Simulation summary

[PET-OMat-S+D3(BJ) (machine-learned potential)] ZnHgI4 (P-4m2): bulk modulus B = 15 GPa
[MACE-MPA-0 (machine-learned potential)] MgSc4P4O (P-43m): minimum optical phonon frequency ω_min at the Γ point (imaginary modes negative) = -36.67 cm⁻¹
[GGA-PBEsol] Re3Mn3In2C2 (P4mm) (remark: not the ground state): density of states within about 0.2 eV of the Fermi energy = 0.954 states/eV per atom, spin polarisation in the vicinity of the Fermi level = 2.55 %, largest local magnetic moment (spin contribution) = 1.962 Bohr magnetons
[GGA-PBEsol] cubic perovskite BaZrO₃ (remark: without LO-TO splitting): top zone-centre optical mode = 500 cm⁻¹ [lab value: highest zone-centre phonon 520 cm⁻¹ (cubic perovskite, ceramic, IR spectroscopy)]
[CHGNet 0.3.0+D3(BJ) (machine-learned potential)] W2Mo2S5Se3 (P3m1), +3% biaxial strain in the (0001) plane: strain energy per atom = 24.31 meV atom⁻¹, mean biaxial stress (tension positive) = 6.867 GPa
[GGA-PBE] MoNiSi₂ (Pmn2₁, No. 31), on the lattice of TiNiSi2: average nearest-neighbour interatomic distance = 2.433 Å, avg. NN distance at the Mo site (11 neighbors) = 2.719 Å
[r2SCAN+rVV10] TiTaS₄ (P3̄m1, No. 164): density of states within about 0.2 eV of the Fermi energy = 0.351 states/eV per atom
[GGA-PBEsol] Mg₂Zn₂SeTe₃ (Fmm2, No. 42), -0.5% uniaxial strain along [100]: volume per atom = 28.7 Å^3/atom
[r2SCAN+rVV10] KLuS2 (R-3m): volume per atom = 24.4 Å^3/atom [lab value: volume 24.61 Å³/atom (301 K, diffraction)]
[SCAN] TiCoAgAl (P4mm, No. 99), -3.6% biaxial strain in the (001) plane: volume per atom = 13.8 Å^3/atom
[GGA-PBE] NiAs (P6₃/mmc, No. 194), on the lattice of MnAs: density of states within about 0.2 eV of the Fermi energy = 0.603 states/eV per atom, mean Fermi velocity ⟨vF⟩ = 5.439 10⁵ m/s, largest local magnetic moment (spin contribution) = 0.000 Bohr magnetons
[PBEsol+U] FePI (Pmn2₁, No. 31), +2% uniaxial strain along [010], other dimensions held: strain energy per atom = 3.111 meV atom⁻¹, σ (uniaxial, tension positive) = 2.821 GPa
[rigid-ion Morse (force field)] n = 2 Ruddlesden–Popper Sr₃Ti₂O₇, -0.8% uniaxial strain along [110]: volume per atom = 13.1 Å^3/atom [lab value: unstrained Sr3Ti2O7 (I4/mmm): volume 12.92 Å³/atom (diffraction)]
[GGA-PBE] MnFeC₂O₆ (R3̄, No. 148): cell length a = 4.762 Å, lattice constant c = 15.60 Å, ρ = 3.752 g/cm^3, average nearest-neighbour interatomic distance = 1.475 Å, minimum first-shell distance around O = 1.298 Å, maximum first-shell bond length around oxygen = 1.298 Å
[PET-MAD-S 1.6 (machine-learned potential)] RuCuAl (F4̄3m, No. 216), +3% biaxial strain in the (111) plane, other dimensions held: strain energy per atom = 24.12 meV atom⁻¹, mean biaxial stress (tension positive) = 8.127 GPa
[PBE0] HfSi₂O₆ (C222, No. 21): computed electronic band gap = 7.40 eV